First-principles data

Compound & Symmetry & System & Method & Result & measured \\
\hline
copper zirconium nitride (Cu₅Zr₁₂N₁₈) & P-62m, #189 & - & DFT-PBEsol & D_calc 5.93 g/cm3; E_compound − E_competing phases 105 meV per atom; density of states at the Fermi energy 0.43 per eV per atom & - \\
nickel platinum silicide (NiPt₃Si₄) & Pm, #6 & - & DFT-r2SCAN & V/N 14 Å³/atom & - \\
Ca-Ag-Al compound Ca₃Ag₂Al₇ & R-3m, #166 & (01-12) slab & DFT-r2SCAN & workfunction 3.6 eV & - \\
CoK₂Te₃O₁₂ & R-3m, #166 & - & r2SCAN+U & shear modulus 80 GPa; E 197 GPa & - \\
Ta₇IrLaK₇O₂₄ & P1, #1 & - & DFT-r2SCAN & magnetization M 0.0 Bohr magnetons per atom & - \\
zirconium nitride (Zr₂₆N₂₇) & Fm-3m, #225 & - & DFT-r2SCAN & D_calc 7.05 g/cm3; E_compound − E_competing phases 8 meV per atom; cohesive energy E_c 7.15 eV/atom; density of states at the Fermi energy 0.30 per eV per atom & - \\
magnesium mercury telluride (MgHgTe₂) & I-42d, #122 & (102) slab & r2SCAN+rVV10 & surface energy per unit area 0.4 J/m2 & - \\
Zr-Pd-Au compound ZrPdAu & Pnma, #62 & - & DFT-r2SCAN & ΔE_f -0.8 eV/atom & - \\
magnesium platinum aluminum oxide (MgPtAl₂O₆) & P-1, #2 & (101) slab & DFT-r2SCAN & surface energy per unit area 1.3 J/m2 & - \\
yttrium antimonide (Y₅Sb₄) & Cmce, #64 & - & DFT-r2SCAN & ΔE_f -1.2 eV/atom & - \\
strontium bismuth telluride (Sr₄Bi₂Te) & I-42d, #122 & - & r2SCANh & V/N 37 Å³/atom & - \\
magnesium cadmium tin arsenide (MgCdSn₂As₄) & I-4, #82 & - & DFT-HSE06 & theoretical smallest valence-to-conduction band separation at the same k-point 0.84 eV & - \\
Cs₂WO₃F₄ & Cmc2₁, #36 & - & r2SCAN+rVV10 & ΔE_f -2.6 eV/atom & - \\
tantalum platinum carbide (Ta₄Pt₂C₃) & P-3m1, #164 & (0001) slab & DFT-r2SCAN & workfunction 4.4 eV & - \\
Mo-Ru compound MoRu₃ & P6₃/mmc, #194 & - & DFT-r2SCAN & compression modulus 321 GPa & - \\
3R-MoS₂ & R3m, #160 & - & r2SCAN+D4 & V/N 18 Å³/atom & volume 17.68 Å³/atom (diffraction) \\
strontium zirconium nitride (SrZr₃N₄) & C2/m, #12 & - & DFT-r2SCAN & V/N 13 Å³/atom & - \\
YSbO₃ & P2₁/c, #14 & - & DFT-r2SCAN & high-frequency dielectric constant 4.04; min ω_opt(Γ) 49 1/cm; highest phonon frequency at Γ with the non-analytical term correction 792 1/cm & - \\
WClF₃ & Immm, #71 & neutral missing W atom (v_W), under tungsten-rich conditions & DFT-r2SCAN & energy of formation -1.2 eV & - \\
indium aluminum nitride (InAl₄N₅) & I-4, #82 & (130) slab & DFT-r2SCAN & surface energy per unit area 2.8 J/m2 & - \\
Cu12SnSi5O18 & P1 & - & B3LYP & ΔE_f -1.6 eV/atom & - \\
SrLa3Mn2Ta2O12 & P1 & - & DFT-r2SCAN & max. atomic moment 4.12 Bohr magnetons; magnetization 0.40 T; lowest energy among non-FM spin configurations, referenced to FM 12 meV per magnetic atom & - \\
LiMg2AlF8 & P-421m & - & DFT-r2SCAN & shear modulus 49 GPa; E 123 GPa & - \\
lutetium copper zinc oxide (LuCuZn₂O₄) & R-3m, #166 & - & DFT-r2SCAN & V/N 13 Å³/atom & - \\